Calculated properties

Task: estimate the DFT-r2SCAN result for WTi2VC4 in R3m.
Answer: average DOS within approximately ±0.2 eV of the Fermi level 0.410 states/eV per atom

Q: What does TM give for Ba2CaH6 in P-3m1?
A: The cell volume per atom is 16 A^3/atom.

Task: estimate the DFT-PBEsol result for Na2AcYTe3S in Pm.
Answer: relative permittivity εr (electronic contribution, averaged over directions) 6.754 and long-wavelength refractive index n∞ averaged over polarisation directions 2.599

Q: What does DFT-HSE06 give for RbLi2OCl in P4/mmm?
A: The cell volume per atom is 20 A^3/atom.

Q: What does MACE-MPA-0 (machine-learned potential) give for CaZnO2 in P4/mmm?
A: The c44 is 23.03 GPa, the ν_VRH is 0.294, the longitudinal sound velocity vl (polycrystalline) is 6.428 km/s, the polycrystalline shear wave velocity is 3.469 km/s and the Debye temperature from elastic wave velocities is 496.3 K.

Q: What does DFT-HSE06 give for PdGe2 in Pnnm?
A: The average DOS within approximately ±0.2 eV of the Fermi level is 0.293 states/eV per atom.

Task: estimate the DFT-PBEsol result for Sc2SeP in R3m.
Answer: direction-averaged ρλ 18.66 10⁻¹⁶ Ω m², basal-plane ρλ 13.57 10⁻¹⁶ Ω m², ρ0 × λ (∥ c) 74.49 10⁻¹⁶ Ω m², ν_VRH 0.232, longitudinal sound velocity vl (polycrystalline) 6.390 km/s and polycrystalline shear wave velocity 3.774 km/s

Q: What does DFT-PBEsol give for Ca2LaTaO6 in C2/m (+1.12% shear strain between [100] and [010])?
A: The softest optical mode frequency at q = 0 (negative if unstable) is -38.75 cm-1, the relative permittivity εr (electronic contribution, averaged over directions) is 4.511 and the long-wavelength refractive index n∞ averaged over polarisation directions is 2.124.

Experiment gives unstrained MgV2O6 (monoclinic brannerite-type, C2/m) a highest zone-centre phonon of 922 cm⁻¹ (powder, 300 K, Raman).
Q: What does DFT-PBEsol give for magnesium metavanadate in C2/m (+1.6% biaxial strain in the (001) plane) (remark: doubtful: this method may have relaxed the cell to another structure than the given one; without LO-TO splitting)?
A: The highest optical phonon frequency at Γ is 1000 cm-1.

Task: estimate the MS0 result for Ba2Sr3Pd in Immm (-2.4% biaxial strain in the (001) plane).
Answer: cell volume per atom 50 A^3/atom

Task: estimate the mTASK result for Mg2Ta2O7 in C2/m.
Answer: effective mass of electrons 2.15 m_0

When Ni0.75Au0.25 (alloy, Fm-3m) is measured, the saturation moment per atom is 0.32 μB (quenched solid solution, from saturation magnetisation extrapolated to 0 K).
Task: estimate the MS-B86bl result for L12 AuNi3.
Answer: net magnetic moment μ 0.5 μB/atom